At the r2SCAN+U level, NaCu2VO4 (space group I-42m) shows a volume of 12.3 Å³ per atom. At the r2SCAN level, La₄ThPo₅ (space group I4/m, no. 87) shows a volume of 36.1 Å³ per atom. At the HSE06 level, LaBO3 (space group Pnma) shows a volume of 12.4 Å³ per atom. As measured, LaBO3 (Pnma) has a volume of 12.39 Å³/atom (296 K, diffraction). According to r2SCAN, AlCrZr₁₂N₁₆ (space group P4/mmm, no. 123) has a volume of 12.2 Å³ per atom. According to r2SCAN+rVV10, YHf₃S₆ (space group C2/m, no. 12) has a volume of 21.2 Å³ per atom. At the PBEsol level, MnBe₃ (space group Pm-3m, no. 221) shows a volume of 8.4 Å³ per atom. At the r2SCAN level, LuFeCoSi2 (space group I-4m2) shows a volume of 14.0 Å³ per atom. According to r2SCAN+rVV10, niobium dioxide (space group C2/m, no. 12) has a volume of 11.5 Å³ per atom. Experiment gives NbO2 (I41/a) a volume of 11.59 Å³/atom (diffraction). At the r2SCAN level, silicon phosphide (space group Cm, no. 8) shows a volume of 21.8 Å³ per atom. Experiment gives SiP (Cmc21) a volume of 20.64 Å³/atom (293 K, diffraction). At the r2SCAN level, AuSi₂Sb₃ (space group Cc, no. 9) shows a volume of 28.1 Å³ per atom. According to r2SCAN, brannerite-type MgV2O6 (space group C2/m) has a volume of 11.2 Å³ per atom. Measurements on it find a volume of 11.28 Å³/atom (diffraction). According to r2SCAN, Sr₂Bi₂ZnTi₃O₁₂ (space group Cmm2, no. 35) has a volume of 13.4 Å³ per atom. At the r2SCAN+rVV10 level, Mg₂HfN₂ (space group P6₃mc, no. 186) shows a volume of 13.4 Å³ per atom. At the r2SCAN+rVV10 level, Li₂GeSe₃ (space group Amm2, no. 38) shows a volume of 21.6 Å³ per atom. At the r2SCAN level, ordered NaInSb₃.₅As₀.₅ (space group P2₁/m, no. 11) shows a volume of 32.2 Å³ per atom. According to r2SCAN+U, copper titanate (space group Ibca, no. 73) has a volume of 10.5 Å³ per atom.